{"compound": "Ag2ZrTeO6", "space_group": "R3, No. 146", "method": "r²SCAN", "remark": "doubtful", "harmonic average of the effective mass of holes over crystal directions [m₀]": 2.558}
{"compound": "LaRhP", "space_group": "I41md, No. 109", "method": "r2SCAN+rVV10", "volume per atom [A^3/atom]": 20.3}
{"compound": "Sr2PtAl", "space_group": "R3m, No. 160", "method": "AM05", "ΔHf [eV per atom]": -0.57}
{"compound": "copper zinc tin sulfide (Cu2ZnSnS4)", "space_group": "I-4, No. 82", "system": "uniaxial strain ε = -3% along [001]", "expt.": "unstrained Cu2ZnSnS4 (I-4): thermal conductivity = 4.72 W/(m K) (300 K), thermal conductivity = 5.1 W/(m K) (single crystal, 295 K, 3-omega method)", "method": "r²SCAN", "lowest optical phonon frequency at Γ (imaginary shown as negative) [cm^-1]": 75.27, "average lattice thermal conductivity at room temperature [W m-1 K-1]": 9.748, "κ_lat ⊥ c at room temperature [W m-1 K-1]": 9.754, "c-axis κ_lat at room temperature [W m-1 K-1]": 9.735, "mean phonon thermal conductivity κph at room temperature, excluding phonon-isotope scattering [W m-1 K-1]": 9.858}
{"compound": "Rb5NaC2O6F2", "space_group": "Pm, No. 6", "method": "r²SCAN", "me* [m₀]": 0.60}
{"compound": "TaIrRhZn", "space_group": "I-4m2, No. 119", "system": "uniaxial strain ε = -0.75% along [001]", "method": "HSE06", "remark": "without LO-TO splitting", "top zone-centre optical mode [cm^-1]": 208}
{"compound": "Sr2AgAuO4", "space_group": "C2/m, No. 12", "method": "MS0", "ΔHf [eV per atom]": -1.68}
{"compound": "Rb2PN5", "space_group": "Fmmm", "method": "r2SCAN+D3(BJ)", "average electronic part of the relative permittivity": 2.708, "long-wavelength index of refraction (isotropic average)": 1.646}
{"compound": "GaAlPSb", "space_group": "R3m, No. 160", "method": "WC", "calculated min. direct gap [eV]": 0.383}
{"compound": "zinc orthosilicate (Zn2SiO4)", "space_group": "I-42m, No. 121", "expt.": "Zn2SiO4 (willemite, R-3): band gap = 5.4 eV", "method": "HSE06", "calculated Eg [eV]": 4.54}
{"compound": "LiFeF6", "space_group": "P312, No. 149", "system": "keeping the LiRuF6 lattice", "method": "PBEsol", "remark": "without LO-TO splitting", "top zone-centre optical mode [cm^-1]": 660}
{"compound": "Hg2SnGeP4", "space_group": "I-4, No. 82", "method": "HSE06", "calculated Eg [eV]": 0.61}
{"compound": "Mg2S3O", "space_group": "P21, No. 4", "method": "r²SCAN", "lowest optical phonon frequency at Γ (imaginary shown as negative) [cm^-1]": 107.3, "average electronic part of the relative permittivity": 5.113, "long-wavelength index of refraction (isotropic average)": 2.261}
{"compound": "TaVMoRu", "space_group": "P4mm, No. 99", "method": "RPA@r2SCAN", "ΔHf [eV per atom]": -0.30}
{"compound": "Lu2InSe", "space_group": "R-3m, No. 166", "method": "PET-MAD-S 1.6 (machine-learned potential)", "lowest optical phonon frequency at Γ (imaginary shown as negative) [cm^-1]": 81.03}
{"compound": "In3Al2P2Sb3", "space_group": "R3m, No. 160", "method": "SevenNet-0+D3(BJ) (machine-learned potential)", "elastic modulus C44 [GPa]": 8.54, "Poisson's ratio (Voigt–Reuss–Hill average)": 0.383, "empirical-model Hv [GPa]": 2.010, "polycrystalline longitudinal sound velocity [km s⁻¹]": 3.793, "transverse acoustic velocity vT in polycrystalline form [km s⁻¹]": 1.652, "Debye temperature derived from elastic moduli [K]": 182.7}
{"compound": "SbAsTeSe2", "space_group": "Cm, No. 8", "method": "ωB97X", "calculated min. direct gap [eV]": 4.281}
{"compound": "φ-AgIn2", "space_group": "I4/mcm, No. 140", "system": "P = 2 GPa", "method": "HISS", "lowest optical phonon frequency at Γ (imaginary shown as negative) [cm^-1]": 57.36}
{"compound": "SiCN2", "space_group": "Pmn21, No. 31", "system": "+1% (001) biaxial strain", "method": "r²SCAN", "remark": "without LO-TO splitting", "top zone-centre optical mode [cm^-1]": 1178}
{"compound": "Cs2Se", "space_group": "Fm-3m", "system": "on the lattice of Cs2S", "method": "CAM-B3LYP", "calculated Eg [eV]": 5.31}
{"compound": "Ca2IrRhAg", "space_group": "Cm", "method": "r2SCAN+SOC", "volume per atom [A^3/atom]": 21.2}
{"compound": "NiAs-type titanium(II) sulfide", "system": "-2.4% (10-10) biaxial strain", "method": "vdW-DF3-opt1", "remark": "doubtful: the average over energy may be far from the value at the Fermi level itself, and can even change the other way", "near-Fermi-level density of states (DOS, window half-width ≈ 0.2 eV) [states/eV per atom]": 0.583}
{"compound": "Ti2ZnAl3", "space_group": "Cmmm", "method": "r²SCAN", "unit-cell parameter a [angstrom]": 3.861, "b-axis lattice constant [angstrom]": 12.04, "lattice constant c [angstrom]": 3.993, "crystal density [g/cc]": 4.330, "average nearest-neighbor distance ⟨dNN⟩ [angstrom]": 2.733}
{"compound": "Mg4RhAg", "space_group": "P4/mmm, No. 123", "system": "P = 1.5 GPa", "method": "MS-B86bl", "calculated Eg [eV]": 0.00}
{"compound": "Ba4Zn2SbAsBi2", "space_group": "Cm, No. 8", "system": "keeping the Sr4Zn2SbAsBi2 lattice", "method": "HSE06", "calculated min. direct gap [eV]": 0.672}
{"compound": "GaAl2PBi2", "space_group": "P3m1, No. 156", "method": "MVS", "calculated Eg [eV]": 0.00}
{"compound": "GaAlTe3", "space_group": "Cc, No. 9", "method": "PBEsol", "transverse acoustic velocity vT in polycrystalline form [km s⁻¹]": 1.839, "Debye temperature derived from elastic moduli [K]": 193.2}
{"compound": "Ga2AlSb2As", "space_group": "Imm2", "method": "PBEsol", "volume per atom [A^3/atom]": 26.6}
{"compound": "NaBa2TaO5", "space_group": "Immm, No. 71", "method": "PBEsol", "calculated Eg [eV]": 3.02}
{"compound": "TiAl5Mo3Ni3", "space_group": "Cmm2, No. 35", "method": "PBEsol", "near-Fermi-level density of states (DOS, window half-width ≈ 0.4 eV) [states/eV per atom]": 0.668, "highest zone-center phonon frequency of the computed cell [cm^-1]": 349.3}
{"compound": "Pd3O8", "space_group": "R-3, No. 148", "system": "keeping the Ni3O8 lattice", "method": "PBEsol", "near-Fermi-level density of states (DOS, window half-width ≈ 0.4 eV) [states/eV per atom]": 0.504}
{"compound": "Ga2Si4O11", "space_group": "P-1", "method": "r2SCAN+D3(BJ)", "remark": "without LO-TO splitting", "top zone-centre optical mode [cm^-1]": 1114}